Computed values

Formula & Space group & Case & Method & Remark & Mean atomic volume [Å3/atom] & experiment \\
\hline
RhIn2 intermetallic & I4/mcm, no. 140 & - & r²SCAN & doubtful & 21 & - \\
distrontium cuprate (Sr2CuO3) & Immm, no. 71 & - & r²SCAN & - & 14 & volume = 14.54 Å³/atom (diffraction) \\
beta-lead(II) oxide & Pbcm, no. 57 & - & rVV10 & - & 20 & volume = 19.22 Å³/atom (diffraction) \\
Co2AgGa2 intermetallic & P-3m1, no. 164 & - & PBEsol & - & 14 & - \\
MgInAlO4 & Imma & - & r²SCAN & - & 11 & - \\
γ-H2CdO2 & - & - & PBEsol & - & 10 & volume = 9.85 Å³/atom (diffraction) \\
ordered Sn0.5Ge0.25Si0.25 & Cm, no. 8 & - & PBEsol & - & 22 & - \\
Rb2AuCuSe2 (rubidium gold copper selenide) & C2/m, no. 12 & +1% uniaxial strain along [100] & PBEsol & - & 34 & - \\
KTaAs2 (potassium tantalum arsenide) & I-42d, no. 122 & - & HSE06 & - & 34 & - \\
Cs2Li2MgZnS4 & C222, no. 21 & - & HSE06 & - & 24 & - \\
Na2LiAlH6 & Fm-3m & - & PBEsol & - & 10 & - \\
K2TiTeO6 & Fm-3m & - & mBEEF & - & 12 & - \\
Cu2HgSiSeTe3 & Cm, no. 8 & - & LDA & - & 26 & - \\
La3In2Si (lanthanum indium silicide) & P-3m1, no. 164 & - & r2SCAN+SOC & - & 29 & - \\
Mg2Zn5S5Te2 & R3m, no. 160 & - & HSE06 & - & 23 & - \\
Ca4Pd4LiZn intermetallic & C2/m, no. 12 & - & r²SCAN & - & 21 & - \\
hydrogen bromide phase III & - & - & rVV10 & - & 21 & volume = 23.36 Å³/atom (diffraction) \\
MgNbAl4 intermetallic & F-43m, no. 216 & - & TM & - & 16 & - \\
LaScSe2 (lanthanum scandium selenide) & R-3m, no. 166 & - & PBEsol & - & 23 & - \\
Mg5ZnS2Te4 & P3m1, no. 156 & +2.4% biaxial strain in the (0001) plane & r²SCAN & - & 30 & - \\
GeC2O4 & C2/c & - & rVV10 & - & 13 & - \\
Sc5AgS8 (scandium silver sulfide) & F-43m, no. 216 & - & PET-MAD-S 1.6 (machine-learned potential) & - & 22 & - \\
Hf2Sn intermetallic & Cmmm, no. 65 & +1% biaxial strain in the (100) plane & r2SCAN+rVV10 & - & 21 & - \\
Ba2Ca2Au4As3P & Cm & at 1 GPa & HSE06 & - & 24 & - \\
La6Al2O & Fm-3m & - & r2SCAN+rVV10 & - & 28 & - \\
CaCu2Zn3 intermetallic & P6/mmm, no. 191 & - & vdW-DF2 & - & 18 & - \\
Sb4Si3GeS4 & I-42m, no. 121 & - & r2SCAN+rVV10 & - & 21 & - \\
YGaF6 (yttrium gallium fluoride) & Fm-3m, no. 225 & - & revTPSS & - & 17 & - \\
Mg2HgZn2Te5 & I-4m2 & at 1.5 GPa & LDA & - & 29 & - \\
Nb2Cu3 & Immm & - & vdW-DF2 & - & 16 & - \\
YFe2Ga2C (yttrium iron gallium carbide) & P4/mmm, no. 123 & +3% biaxial strain in the (001) plane & LDA & - & 13 & - \\
YBiOS2 & Ima2 & - & LDA & - & 20 & - \\